Computed values

## Cs2AlF5 [P4/mmm]
AFQMC results
cohesive energy: 4.675 eV/atom

## Mg2ScAg [P4mm], on the lattice of Mg2ScCu
LDA results
calculated band gap: 0.0 eV

## K2Li2TiTe4 [C222]
PBEsol results
remark: doubtful
mean electron effective mass: 1.23 m_e

## BaSiSe3 [C2/m]
HSE06 results
calculated smallest direct gap: 3.347 eV

## Zr6InSi [Pm-3]
SevenNet-l3i5 (machine-learned potential) results
formation energy: -0.3 eV/atom

## rutile HfO2, at 2.5 GPa
PET-OMat-S (machine-learned potential) results
remark: without LO-TO splitting
highest zone-center phonon frequency: 789 cm-1
expt.: HfO2 (P21/c) at ambient pressure: highest zone-centre phonon 773 cm⁻¹ (Raman scattering)

## Hf2V3Ni [R-3m]
r2SCAN results
lowest optical phonon at the zone centre (negative if imaginary): 122.9 cm⁻¹

## Ag5In [C2/m]
WC results
remark: doubtful: it includes the strain energy of another functional's geometry
formation energy: 0.0 eV/atom

## Sn4S7Se [R3m], at 4.5 GPa
r2SCAN results
lattice constant a: 7.236 Å
lattice constant c: 17.58 Å
density: 4.864 g/cm³
mean distance to the nearest neighbour: 2.555 Å
shortest distance from Se to its first shell of neighbours: 2.653 Å
longest distance from Se to its first shell of neighbours: 2.653 Å

## TaTiFe4 [F-43m]
r2SCAN results
remark: doubtful; without LO-TO splitting
highest zone-center phonon frequency: 415 cm-1

## Cd3Hg2S5 [I-4m2]
r2SCAN results
remark: without LO-TO splitting
highest zone-center phonon frequency: 286 cm-1

## Ca2CuZn6 [P-3m1]
PBEsol results
lowest optical phonon at the zone centre (negative if imaginary): 78.33 cm⁻¹
resistivity from phonons at 300 K (in the basal plane): 22.47 μΩ cm
resistivity from phonons at 300 K (along c): 26.11 μΩ cm
electron-phonon coupling constant λ: 0.627
electrons' mean free path at 300 K: 5.599 nm